According to optB88-vdW, full-Heusler CrCo2Al (+1% (001) biaxial strain) has a volume of 12 Å³ per atom. According to HSE, La3Zn2Ga [P4/mmm, No. 123] has a bulk modulus of 48 GPa. At the B3LYP level, CuC2N3 (copper(I) dicyanamide) [Cmcm, No. 63] shows a calculated band gap of 4.2 eV. At the HSE12 level, TaNb2V2 [Cmcm, No. 63] (remark: doubtful: it relaxed to a cell whose proportions differ from the given one's by over 8%) shows a density of states within about 0.4 eV of the Fermi level of 0.962 states/eV per atom and an energy of mixing from Ta3V2 and Nb3V2 in the I4/mmm structure of 2.676 meV/atom. At the GGA-PBEsol level, Zn2ScPd3 [P4/mmm, No. 123] (remark: without LO-TO splitting) shows a highest zone-center phonon frequency of 265 cm⁻¹. At the HSE level, HfTiZnGa [I-4m2, No. 119] (remark: without LO-TO splitting) shows a highest zone-center phonon frequency of 243 cm⁻¹. According to r²SCAN, CrRh [Pmma, No. 51] (at a pressure of 6 GPa) has a volume of 12 Å³ per atom. At the r²SCAN+D3(BJ) level, SrAgF4 [I4/mcm, No. 140] shows a density of states within about 0.4 eV of the Fermi level of 0.452 states/eV per atom. According to HSE12s, CuSnAsTe [R3m, No. 160] has a calculated band gap of 0.0 eV. At the r²SCAN level, K2NaLiSSe [Pmm2, No. 25] (+0.5% (100) biaxial strain) shows a longest distance from K to its first shell of neighbours of 3.494 Å and a strain normal to the (100) plane of -0.327 %. At the PET-MAD-S 1.6 (machine-learned potential) level, CsRbBr2F2 [I4mm] shows an elastic constant C44 of 4.66 GPa, a Poisson's ratio (Hill average) of 0.328, a longitudinal speed of sound in a polycrystal of 2.845 km/s, a transverse speed of sound in a polycrystal of 1.440 km/s and an elastic Debye temperature of 156.3 K. According to RPA@PBEsol, Cu3Pt [R-3m] (remark: doubtful: it includes the strain energy of another functional's geometry) has a formation energy of 0.0 eV per atom. Measurements on Cu3Pt (Pm-3m) find a formation enthalpy of -43.19 kJ/mol (powder, direct synthesis calorimetry). According to r²SCAN, ZrCu2Ge2 [I4/mmm, No. 139] has a formation energy of -0.3 eV per atom. According to PET-MAD-S 1.6+D3(BJ) (machine-learned potential), K2S2O5 [P21/m, No. 11] (-0.75% (001) biaxial strain) has an energy relative to the unstrained cell of 0.404 meV/atom and a mean in-plane stress, positive in tension of -0.513 GPa. According to r²SCAN, ScIrGa2 [Cmcm, No. 63] (+3% [010] uniaxial strain) has a volume of 17 Å³ per atom. According to PET-OMat-S (machine-learned potential), Tl2ZrCl4IBr [Cm] (+4.5% biaxial strain in the (001) plane) has an energy relative to the unstrained cell of 4.135 meV/atom and a mean in-plane stress, positive in tension of 0.415 GPa. At the GFN1-xTB (tight binding) level, Pd8Ga [I4/mmm, No. 139] shows a shear modulus (Hill average) of 19.31 GPa, a Young's modulus (Hill average) of 55.37 GPa, an elastic constant C11 of 177.0 GPa, an elastic constant C12 of 112.9 GPa, an elastic constant C13 of 131.8 GPa and an elastic constant C33 of 149.7 GPa. According to r²SCAN+D3(BJ), CoO2 [R-3m] has a density of states within about 0.4 eV of the Fermi level of 0.660 states/eV per atom, a spin polarisation near the Fermi level of -85.66 % and a largest spin moment on one atom of 0.693 μB. At the MACE-MPA-0 (machine-learned potential) level, AlScIn2N4 [Cmmm, No. 65] shows a lowest optical phonon at the zone centre (negative if imaginary) of -61.46 cm⁻¹. According to HSE, K2RhO2F [P-3m1, No. 164] has a calculated band gap of 3.3 eV. According to HSE, Ti2MoAl [P4/mmm] has a calculated band gap of 0.0 eV. At the PET-OMat-S (machine-learned potential) level, TaW2MoSi8 [Pmmm] (remark: without LO-TO splitting) shows a highest zone-center phonon frequency of 432 cm⁻¹. According to QSGW, Mg2CdZnO4 [Pmmm] has a calculated band gap of 3.6 eV. At the HSE level, CuZnHgBS4 [I-4, No. 82] shows a volume of 18 Å³ per atom.